C16H22O8 (P-1) / DFT (r2SCAN) / calculated bandgap energy: 3.0 eV
CrO2 (R3m) / vdW-DF-cx / V/N: 9 Å³ per atom [experimental value: CrO2 (P42/mnm): volume = 9.50 Å³/atom (diffraction)]
Ba4Pd4Li3AgZn4 (R3m) / PET-OMat-S (machine-learned potential) / incompressibility: 36 GPa
NiCu2Al4 (Cmmm) / RPA@r²SCAN / E_form: -0.3 eV/atom
Fe2Pt7 (P-62m) / PET-OMat-S (machine-learned potential) / lowest q = 0 optical phonon frequency ν_opt (minus sign if imaginary): 62.80 cm^-1
Fe3Co3Ni2 (Fmmm) / DFT (PBEsol) / lowest q = 0 optical phonon frequency ν_opt (minus sign if imaginary): 123.4 cm^-1
Bi2Se2Te (R3m) / r²SCAN+D3(BJ) / incompressibility: 33 GPa
Pd4CuNiIn6 (I4/mmm) / hybrid DFT (HSE06) / V/N: 17 Å³ per atom
PdNi3 (C2/m), without spin polarization / HISS / calculated bandgap energy: 0.0 eV
AgCu2S2O10 (C2/m) / DFT (r2SCAN) (remark: doubtful: a label or description may not fit the structure that was computed) / V/N: 12 Å³ per atom
Co4Al3Ni (Immm) / PBEsol+DMFT / largest long-lived d-shell local moment in the paramagnetic state: 1.024 μ_B / maximum equal-time d-shell moment: 1.645 μ_B / quasiparticle mass enhancement factor m*/mb: 2.807
Hf2Ni3CuGa2 (P3m1), -1.5% uniaxial strain along [0001] / DFT (r2SCAN) / V/N: 14 Å³ per atom
SrTiV2O8 (P-3m1), relaxed from P-3m1 / hybrid DFT (HSE06) / calculated minimum direct energy gap: 3.810 eV
Ti2ZnGa3 (Cmmm) / DFT (PBEsol) / E_form: -0.5 eV/atom
CoPt (Pmma), at 20 GPa / hybrid DFT (HSE06) / mean density of states in a window of roughly ±0.2 eV centred on EF: 0.371 states/eV per atom / spin polarization around the Fermi energy: -38.27 % / largest on-site spin moment: 2.366 μ_B [experimental value: CoPt (P4/mmm) at ambient pressure: ordered moment = 1.7 μB (powder, for Co, neutron diffraction)]
Zr2TiRh3 (Immm) / PET-OMat-S (machine-learned potential) / arithmetic mean of the Voigt and Reuss shear moduli: 43.88 GPa / polycrystalline Young's modulus (Hill): 120.9 GPa / Poisson's ratio νH in the Hill approximation: 0.378 / speed of sound (longitudinal, polycrystalline): 5.088 km s⁻¹ / transverse acoustic velocity vT in polycrystalline form: 2.255 km s⁻¹ / Debye temperature ΘD from the average sound velocity: 293.1 K